When In₅AlSb₆ (indium aluminum antimonide) [Cm] (+0.75% strain applied along the [010] axis) is calculated with PET-OMat-S (machine-learned potential), the atomic volume is 35.5 Å³ per atom.

We ran PBEsol on Ti12Pb2TlSn [P-6m2] and found that its atomic volume is 17.7 Å³ per atom.

Experimentally, unstrained Sc2Ni2Sn (P4/mbm) has a volume of 17.00 Å³/atom (diffraction). When intermetallic Sc₂Ni₂Sn [P4/mbm] (-0.75% strain applied along the [001] axis) is calculated with PBE, the atomic volume is 17.2 Å³ per atom.

When O₈RhSbSr₄ [C2/m] (+2.25% strain applied along the [010] axis) is calculated with PET-MAD-S 1.6 (machine-learned potential), the atomic volume is 14.5 Å³ per atom.

When MnZnS2 [Cm] is calculated with PBEsol, the atomic volume is 19.5 Å³ per atom.

We ran PET-OMat-S (machine-learned potential) on PtIrGe₂ (platinum iridium germanide) [Pmc2₁] (biaxially strained by -1.6% in the (001) plane) and found that its atomic volume is 16.1 Å³ per atom.

We ran MACE-MPA-0 (machine-learned potential) on Li₂ZrWO₆ (lithium zirconium tungsten oxide) [R3] (biaxially strained by -0.5% in the (0001) plane) and found that its atomic volume is 11.2 Å³ per atom.

When ZrPt₂NiSi₄ (zirconium platinum nickel silicide) [Pm] (-2.4% strain applied along the [001] axis) is calculated with PBEsol, the atomic volume is 15.2 Å³ per atom.

We ran GFN1-xTB (tight binding) on Bi₅SbTe₆ [P3m1] (biaxially strained by +1.5% in the (0001) plane) and found that its atomic volume is 30.5 Å³ per atom.

We ran PBE on Cr₂GeP [P6̄m2] and found that its atomic volume is 13.0 Å³ per atom.

When AsGa₆P₅ [P3m1] is calculated with GFN1-xTB (tight binding), the atomic volume is 22.7 Å³ per atom.

We ran PBEsol on Ba₂CeZrO₆ (barium cerium zirconium oxide) [P4/mmm] (+1.2% strain applied along the [110] axis) and found that its atomic volume is 16.1 Å³ per atom.

In experiments on Li2AuBi (F-43m), the volume is 18.38 Å³/atom (diffraction). When intermetallic Li₂AuBi [Fm3̄m] is calculated with LDA, the atomic volume is 16.9 Å³ per atom.

We ran PBEsol on AgSe (silver selenide) [C2/c] and found that its atomic volume is 21.3 Å³ per atom.

When intermetallic Pd₃Ir [C2/c] is calculated with LDA, the atomic volume is 14.0 Å³ per atom.

When Co₂PdNiGe₄ (cobalt palladium nickel germanide) [Pm] (biaxially strained by +1.5% in the (001) plane) is calculated with PET-MAD-S 1.6 (machine-learned potential), the atomic volume is 13.9 Å³ per atom.

When ordered In₀.₇₅Al₀.₂₅N [Pm] is calculated with PBEsol, the atomic volume is 14.1 Å³ per atom.

Experiment gives unstrained PdSi (Pnma) a volume of 14.51 Å³/atom (diffraction). When MnP-type PdSi (biaxially strained by +2.4% in the (010) plane) is calculated with PET-OMAD-S (machine-learned potential), the atomic volume is 14.7 Å³ per atom.

In the lab, unstrained AgBr (Fm-3m) shows a volume of 24.07 Å³/atom (diffraction). We ran r2SCAN on rock-salt AgBr (biaxially strained by +0.5% in the (111) plane) and found that its atomic volume is 24.2 Å³ per atom.

When Ba₄KOSb₃ [I4/mcm] (biaxially strained by -1.5% in the (010) plane) is calculated with SevenNet-l3i5 (machine-learned potential), the atomic volume is 36.8 Å³ per atom.

When LiNbS₃ (lithium niobium sulfide) [R3c] (biaxially strained by -1.5% in the (0001) plane) is calculated with r2SCAN+D3(BJ)-ATM, the atomic volume is 18.8 Å³ per atom.

We ran MACE-MPA-0+D3(BJ) (machine-learned potential) on Cs2TaNbO6 [P4/mmm] and found that its atomic volume is 14.2 Å³ per atom.

In experiments on C (Fd-3m) at ambient pressure, the volume is 5.67 Å³/atom (313 K, diffraction). We ran WC on C [Fd3̄m] (external pressure of 12 GPa) and found that its atomic volume is 5.6 Å³ per atom.

When Zn2SSe [P-4m2] (+2% biaxial strain in the (001) plane) is calculated with PET-OMat-S (machine-learned potential), the atomic volume is 22.2 Å³ per atom.